{"compound": "tetragonal garnet calcium metagermanate", "system": "(001) facet", "method": "r²SCAN", "remark": "may be polar", "E_surf [J m⁻²]": 1.37}
{"compound": "Fe₂AlB₂", "space_group": "Cmmm, orthorhombic", "experiment": "resistivity = 230 μΩ cm (polycrystal, 295 K)", "method": "phonons alone in PBEsol, with the spins held in order, at 300 K", "electron mean free path due to electron-phonon scattering at room temperature [nm]": 5.8, "resistivity due to electron-phonon scattering at room temperature [μΩ cm]": 31.77}
{"compound": "Ti₄O₅", "space_group": "I4/m, tetragonal", "method": "r²SCAN+U", "shear modulus G [GPa]": 100, "E [GPa]": 253}
{"compound": "Tb₂SnS₅", "space_group": "Pbam, orthorhombic", "method": "r²SCAN", "compression modulus [GPa]": 85}
{"compound": "YAlC", "space_group": "Cmcm, orthorhombic", "method": "rev-vdW-DF2", "theoretical density [g/cc]": 3.99, "signed distance to the hull of all other phases (positive above) [meV/atom]": 189, "Fermi-level density of states [per eV per atom]": 0.23}
{"compound": "SrV₄O₉", "space_group": "P4/n, tetragonal", "system": "temperature: 600", "method": "Boltzmann equation in the hybrid HSE06", "remark": "without scattering by spins", "direction-averaged lattice thermal conductivity κ_lat at 600 K from the HSE06 phonon BTE [W/(m·K)]": 3.20, "HSE06 Boltzmann-transport lattice thermal conductivity κl along the poorest-conducting direction at 600 K [W/(m·K)]": 1.58, "lattice thermal conductivity anisotropy ratio κ_max/κ_min at 600 K (BTE, HSE06)": 2.54}
{"compound": "MgNiP₄O₁₂", "space_group": "C2/c, monoclinic", "method": "r²SCAN+U", "theoretical density [g/cc]": 3.16, "signed distance to the hull of all other phases (positive above) [meV/atom]": -2}
{"compound": "FeB-type zirconium monogermanide", "method": "r²SCAN", "average volume per atom [Å3/atom]": 18.8}
{"compound": "Mg₄ZrPd₁₅", "space_group": "P4/mmm, tetragonal", "method": "r²SCAN", "net magnetization [μB per atom]": 0.00}
{"compound": "Ca3VO6", "space_group": "Cmc21", "method": "derived from displacements and Berry phases for the dielectric response (r²SCAN)", "lowest polar transverse optical phonon frequency ωTO [cm^-1]": 124}
{"compound": "stannite Cu₂ZnSiTe₄", "space_group": "I-42m, tetragonal", "experiment": "band gap = 1.47 eV (tetragonal)", "method": "DD-RSH-CAM with spin-orbit coupling", "calculated band gap [eV]": 0.95}
{"compound": "Ba₂TeO₅", "space_group": "Pnma, orthorhombic", "method": "r²SCAN+rVV10", "ΔHf [eV per atom]": -2.40}
{"compound": "LiTiVO4", "space_group": "Imma", "method": "r²SCAN+U", "average volume per atom [Å3/atom]": 10.5}
{"compound": "GdPb3", "space_group": "Pm-3m", "experiment": "formation enthalpy = -180 kJ/mol (give or take 0.021, a preliminary result, at room temperature, by direct calorimetry)", "method": "r²SCAN", "ΔHf [eV per atom]": -0.38}
{"compound": "Ca₂La₂In₂N", "space_group": "I4/mmm, tetragonal", "system": "(001) facet", "method": "r²SCAN", "E_surf [J m⁻²]": 0.27}
{"compound": "zinc indium selenide", "space_group": "P-3m1, trigonal", "experiment": "ZnIn2Se4 (phase not stated): band gap = 1.82 eV (single crystal, photoelectric measurements)", "method": "HSE06+D3", "calculated band gap [eV]": 0.90}
{"compound": "Ba₃HfTa₄O₁₅", "space_group": "Pc, monoclinic", "method": "r²SCAN", "calculated direct band gap [eV]": 3.21}
{"compound": "barium manganese arsenide", "space_group": "P-3m1, trigonal", "system": "(10-11) facet", "method": "r²SCAN", "E_surf [J m⁻²]": 0.48}
{"compound": "RbSnTe₃", "space_group": "P-1, triclinic", "method": "r²SCAN+rVV10", "shear modulus G [GPa]": 6, "E [GPa]": 16}
{"compound": "TiFeCo₂", "space_group": "Fm-3m, cubic", "method": "Meep, on r²SCAN", "wire grid polarizer contrast ratio at 248 nm [dB]": 24.5, "wire-grid transmittance T at λ = 248 nm [%]": 57}
{"compound": "PrNdSb", "space_group": "I4/mmm, tetragonal", "method": "r²SCAN", "ΔHf [eV per atom]": -1.03}
{"compound": "Bi₂TiO₅", "space_group": "Cmc2₁, orthorhombic", "method": "r²SCAN with independent particles and HSE06's gap, at 589 nm", "birefringence Δn at 589 nm for a photon energy below the direct gap": 0.030, "index of refraction at λ = 589 nm (if hν is below the direct bandgap)": 2.29}
{"compound": "NaAlP2S6", "space_group": "P-31c", "system": "(0001) surface", "method": "r²SCAN", "E_surf [J m⁻²]": 0.03}
{"compound": "V₃GeC₂", "space_group": "P6₃/mmc, hexagonal", "method": "r²SCAN", "theoretical density [g/cc]": 6.37, "signed distance to the hull of all other phases (positive above) [meV/atom]": 33, "E_coh [eV per atom]": 6.06, "Fermi-level density of states [per eV per atom]": 0.70}
{"compound": "TmMn₂", "space_group": "P6₃/mmc, hexagonal", "experiment": "saturation moment per atom = 1.76 μB (C14, magnetization)", "method": "r²SCAN", "remark": "4f moments left out", "net magnetization [μB per atom]": 0.00}
{"compound": "defect chalcopyrite CdIn2Te4", "space_group": "I-4", "experiment": "band gap = 1.15 eV (293 K, indirect, unpolarized, optical absorption)", "method": "TASK", "calculated band gap [eV]": 1.98}
{"compound": "NiV2O6", "space_group": "P-1", "method": "r²SCAN+U", "mean free path at which the normalized cumulative κph reaches 0.5 at room temperature in r²SCAN+U BTE calculations [nm]": 32.3, "four-phonon contribution to the total scattering rate of heat-carrying phonons at room temperature (BTE, r2SCAN+U) [%]": 5.7, "gain in phonon thermal conductivity at room temperature with a single isotope per element (r2SCAN with a Hubbard U) [%]": 0.33}
{"compound": "BaSmAl₄", "space_group": "F-43m, cubic", "method": "anisotropic Eliashberg theory in r²SCAN", "anisotropic Eliashberg Tc (r2SCAN) [K]": 1.1}
{"compound": "Mg3TeO6", "space_group": "R-3", "method": "r²SCAN with the gap of HSE06, with independent particles", "thin-film extinction coefficient (k) at λ = 532 nm": 0.00, "optical constant n of the film at a wavelength of 532 nm": 1.76}
{"compound": "spinel cadmium indate", "space_group": "Fd-3m, cubic", "method": "r²SCAN", "r2SCAN-BTE phonon thermal conductivity at room temperature, maximised over all directions [W/(m·K)]": 16.48}
{"compound": "Fe3Zn10", "space_group": "Fmm2", "system": "(100) surface", "method": "r²SCAN", "E_surf [J m⁻²]": 1.30}
{"compound": "Zn₃GaAlO₆", "space_group": "R3m, rhombohedral", "system": "(11-20) facet", "method": "r²SCAN", "ionization energy [eV]": 6.08}